Simulation summary

## Ni2AlB2 (space group P2/m)
DFT (r2SCAN) results
computed band gap: 0.00 eV

## CuIr4 (101) (space group I4/m), 12.8-Å-thick slab
hybrid DFT (HSE06) results
computed band gap: 0.00 eV

## delta′-dititanium nitride (space group I4_1/amd)
DFT (PBEsol) results
computed band gap: 0.00 eV

## InAuMg, (110) film, ~9 Å thick
DFT (r2SCAN) results
computed band gap: 0.00 eV

## Zn2IrSr (space group R-3m)
HSE03 results
computed band gap: 0.00 eV

## InAgPdRh (110) (space group F-43m), 4.5-Å-thick slab
DFT (r2SCAN) results
computed band gap: 0.00 eV

## NiMnF6 (space group R-3)
hybrid DFT (HSE06) results
computed band gap: 3.55 eV

## HfZrBi (space group I4mm)
HSEsol+SOC results
computed band gap: 0.00 eV

## TiScGe (space group P4/nmm)
PBEsol+DMFT results
computed band gap: 0.00 eV

## ZnHg2Cd2S5 (010) (space group Cm), 4.1-Å-thick slab
DFT (r2SCAN) results
computed band gap: 2.09 eV

## ZnRuBaP, (100) film, ≈8-Å-thick layer with the outermost Ru substituted by Ni, indices in the ordered crystal's lattice basis
hybrid DFT (HSE06) results
computed band gap: 0.00 eV

## bismuth niobate (space group C2/c)
HISS+SOC results
computed band gap: 4.00 eV
experiment: BiNbO4 (phase not stated): band gap = 3.5 eV

## HfVO4 (space group C2/m), (100) surface, 18.1 Å film
DFT (r2SCAN) results
computed band gap: 0.92 eV

## Pt2Nb, (110) film, thickness ≈ 10 Å, Hf substituted for the outermost Nb
DFT (PBEsol) results
computed band gap: 0.00 eV

## AgZn2AlSe4 (space group I-42m)
HISS results
computed band gap: 2.61 eV

## Fe6Co5Ni, (10-10) film, about 10 Å thick ({211} on the underlying cubic axes), with Pt for the outermost Fe
hybrid DFT (HSE06) results
computed band gap: 0.00 eV

## AlCoHf (space group P-62m)
hybrid DFT (HSE06) results
computed band gap: 0.00 eV

## half-Heusler RhTiSb
DFT (r2SCAN) results
computed band gap: 0.94 eV

## In2CuAu8 (001) (space group Immm), 17.7-Å-thick slab
hybrid DFT (HSE06) results
computed band gap: 0.00 eV

## Sc2BaS3 (11-20) (space group P-3m1), 9.5-Å-thick slab
optB88-vdW results
computed band gap: 0.00 eV

## NbTa2C3 (space group P-3m1)
DFT-LDA results
computed band gap: 0.00 eV

## SnRuMg2 (11-20) (space group P6_3/mmc), 9.1-Å-thick slab
hybrid DFT (HSE06) results
computed band gap: 0.00 eV

## Hf2Mn3Fe, (10-10) film, about 12 Å thick (on the ordered crystal's own axes)
BLYP results
computed band gap: 0.00 eV

## La5NS4 (space group I4/mmm), (100) surface, 8.1 Å film
hybrid DFT (HSE06) results
computed band gap: 0.00 eV

## NiAgAl3 (space group R3m), (11-20) surface, 4.2 Å film
hybrid DFT (HSE06) results
computed band gap: 0.00 eV

## AuNb2C (space group R3m)
hybrid DFT (HSE06) results
computed band gap: 0.00 eV

## CsGeSbBr6 (space group P312)
MGGAC results
computed band gap: 3.38 eV

## MgCaLiNaBr6 (space group R3)
GW (G₀W₀@HSE06) results
computed band gap: 6.99 eV

## PbCa4Te5 (001) (space group I4/mmm), 15.8-Å-thick slab
DFT (PBEsol) results
computed band gap: 1.23 eV

## WSSe (space group P-6m2)
DFT (r2SCAN) results
computed band gap: 0.84 eV
experiment: WSSe (P3m1): optical gap = 1.89 eV (film, 1 layer, 4 K, reflectance contrast and photoluminescence)

## ZnAl3 (space group P4/mmm)
WC results
computed band gap: 0.00 eV

## WUO4F4, sheet
hybrid DFT (HSE06) results
computed band gap: 1.97 eV